Formula; Space group; Case; Method; Remark; Result; experiment
In3Ti3AlAs7; R3m; -; DFT (PBEsol); -; spin polarization near the Fermi level 5.95 %; -
RuPdNi2; P4/mmm; on the lattice of MnPdNi2; r2SCAN-L; -; "spin polarization near the Fermi level -47.02 %; largest atomic spin magnetic moment 1.731 Bohr magnetons"; -
GaFe; #221; -; GW (G0W0 from PBEsol); -; spin polarization near the Fermi level -77.39 %; -
Cu2PdCoN; #123; (001)-plane biaxial strain: -4.5%, cell clamped out of plane; DFT (PBEsol); -; "spin polarization near the Fermi level -52.66 %; largest atomic spin magnetic moment 1.118 Bohr magnetons; average in-plane stress (σ_xx + σ_yy)/2 (tensile > 0) -26.33 GPa"; -
SrNi2Cu3; P6/mmm; on the lattice of SrNi2Zn3; MS0; -; "spin polarization near the Fermi level -39.48 %; largest atomic spin magnetic moment 0.271 Bohr magnetons"; -
YEu4Ba; #123; same cell size and shape as BaEu4Ca; r2SCAN meta-GGA; -; "spin polarization near the Fermi level 39.83 %; largest atomic spin magnetic moment 7.494 Bohr magnetons"; -
Al4Fe6MnHf; #12; -; DFT (PBEsol); -; "spin polarization near the Fermi level -14.22 %; Voigt–Reuss–Hill shear modulus 108.0 GPa; Hill-averaged Young's modulus 273.0 GPa; highest Gamma-point phonon wavenumber of the calculated cell 388.8 1/cm; Poisson's ratio ν_H in the Hill approximation 0.264; longitudinal sound speed in the polycrystalline material 6.546 km/s"; -
ReNb2ZrS8; #156; (0001)-plane biaxial strain: +1.6%, cell clamped out of plane; rVV10; -; "spin polarization near the Fermi level -9.29 %; largest atomic spin magnetic moment 0.362 Bohr magnetons; energy relative to the unstrained structure 7.083 meV/atom; average in-plane stress (σ_xx + σ_yy)/2 (tensile > 0) 3.374 GPa"; -
Dy2ScInO; P4/mmm; -; DFT (PBEsol); -; "spin polarization near the Fermi level -87.10 %; largest atomic spin magnetic moment 4.573 Bohr magnetons"; -
TiBa2LiO6; #225; -; r2SCAN meta-GGA; -; spin polarization near the Fermi level -100 %; -
ZnErAsO; #166; -; DFT (PBEsol); -; "spin polarization near the Fermi level -92.91 %; largest atomic spin magnetic moment 2.678 Bohr magnetons"; -
MnCuZn6; P4/mmm; +2% biaxial strain in the (001) plane; mTASK; doubtful; spin polarization near the Fermi level -19.42 %; -
Fe3Ge; Pm-3n; -; r2SCAN meta-GGA; -; "spin polarization near the Fermi level -37.18 %; largest atomic spin magnetic moment 2.801 Bohr magnetons"; Fe3Ge (Pm-3m): ordered moment = 2.2 μB (for Fe, by magnetisation measurements)
Fe2Pb2OS2F2; #139; pressure: 4 GPa; r2SCAN meta-GGA; doubtful: two programs disagree under PBEsol; spin polarization near the Fermi level -99.00 %; -
CrAu2O2; #164; -; r2SCAN+rVV10; -; "spin polarization near the Fermi level 85.73 %; largest atomic spin magnetic moment 2.403 Bohr magnetons"; -
Co2Ti2Dy; #139; +1.5% [100] uniaxial strain, lateral dimensions fixed; DFT (PBEsol); -; "spin polarization near the Fermi level -63.28 %; largest atomic spin magnetic moment 4.777 Bohr magnetons; uniaxial tensile stress (negative in compression) 2.890 GPa"; -
V3Hf3C5N; #123; -; optB88-vdW; doubtful; spin polarization near the Fermi level 13.29 %; -
Fe3CoMn2; P4/mmm; -; DFT (PBEsol); doubtful; "spin polarization near the Fermi level -14.96 %; largest atomic spin magnetic moment 1.604 Bohr magnetons"; -
PdRh; #187; same cell size and shape as PtPd; r2SCAN meta-GGA; -; "spin polarization near the Fermi level -44.92 %; largest atomic spin magnetic moment 1.298 Bohr magnetons"; -
TiPdTe4; P-3m1; on the lattice of PtPdTe4; rSCAN; -; "spin polarization near the Fermi level 65.60 %; largest atomic spin magnetic moment 0.441 Bohr magnetons"; -
AuCuSc10; #139; -; r2SCAN meta-GGA; -; spin polarization near the Fermi level 23.66 %; -
InPdTi; #63; -; r2SCAN meta-GGA; -; "spin polarization near the Fermi level -16.05 %; intraband plasma frequency ω_p (isotropic average) 3.213 eV; mean ρ_0 × λ over crystal directions 17.69 10⁻¹⁶ Ω m²"; -
SrMoF6; R-3; -; r2SCAN meta-GGA; -; "spin polarization near the Fermi level 100 %; largest atomic spin magnetic moment 1.296 Bohr magnetons"; -
Pd5CuTi2; #139; (001) biaxial strain, ε = -3.6%; DFT (PBEsol); -; "spin polarization near the Fermi level 42.58 %; largest atomic spin magnetic moment 0.374 Bohr magnetons; energy relative to the unstrained structure 34.43 meV/atom; average in-plane stress (σ_xx + σ_yy)/2 (tensile > 0) -11.71 GPa"; -